First-principles data

1. Cs2ZrF4I2 (P4/mmm, #123): PET-MAD-S 1.6 (machine-learned potential) energy of formation -2.58 eV per atom
2. rhombohedral graphite (C) (R-3m, #166), -1% biaxial strain parallel to (0001): rev-vdW-DF2 volume 8.5 Å³ per atom [experiment: unstrained C (R-3m): volume = 8.74 Å³/atom (diffraction)]
3. Hf2ZrGeO8 (Cm, #8): DFT (r2SCAN) energy of formation -3.26 eV per atom
4. YTaSe4 (P-4m2): DFT (LDA) (remark: doubtful) density of states within about 0.2 eV of the Fermi level 0.187 states/eV per atom
5. ZrHfO4 (Pmc21): RPBE energy of formation -3.28 eV per atom
6. TaSi3C2Ge2 (P3m1, #156): SCAN density of states within about 0.2 eV of the Fermi level 0.341 states/eV per atom
7. IrPtGe2 (Pmn2_1, #31), under 6 GPa pressure: DFT (r2SCAN) density of states within about 0.2 eV of the Fermi level 0.133 states/eV per atom
8. InAl4Sb5 (R3m, #160): PET-OMAD-S (machine-learned potential) volume 30.1 Å³ per atom
9. Li2BiAsO6 (P4/m), at 6 GPa: revPBE (remark: doubtful) density of states within about 0.2 eV of the Fermi level 0.086 states/eV per atom
10. Ge2Sc2Te5 (P-3m1, #164), ordered P-3m1 structure with 0% unlike-atom pairs: rev-vdW-DF2 energy of formation -0.62 eV per atom
11. In2GaAlO6 (P-6m2, #187), +1.5% [0001] uniaxial strain: DFT-PBEsol (remark: without LO-TO splitting) top optical phonon 692 cm⁻¹
12. VMnN (I-4m2, #119): DFT-PBE (remark: doubtful) net moment 0.46 μB per atom
13. RuSi2 (Fm-3m, #225): DFT (LDA) volume 14.7 Å³ per atom
14. BiYO2Te (I4mm), +1.6% uniaxial strain along [100]: PBE+D3(BJ) static permittivity 54.0
15. SnO2 (P3221): TPSS theoretical smallest direct gap 1.996 eV [experiment: SnO2 (P42/mnm): band gap = 3.47 eV (298 K)]
16. YSc4InN6 (C2, #5): DFT (r2SCAN) energy of formation -1.74 eV per atom